Calculated properties

Within PBE, SiCO4 (space group P21) (+2.4% biaxial strain in the (010) plane) is found to have a strain-induced change in total energy of 6.043 meV/atom and a ⟨σ∥⟩ (tension positive) of 3.783 GPa.
Within SevenNet-l3i5 (machine-learned potential), chromium nitride (CrN) (space group I4/mmm, #139) (biaxial ε∥ = -1%, (001) plane) is found to have a volume per atom of 9 A^3/atom. When unstrained CrN (Fm-3m) is measured, the volume is 8.92 Å³/atom (diffraction).
MoW3S2Se6 (space group P3m1, #156) (biaxial ε∥ = +1.6%, (0001) plane) was studied in LDA, where its volume per atom equals 19 A^3/atom.
Within PBEsol, LaTaO4 (space group Pmn21) is found to have an effective mass of electrons of 0.78 m_0.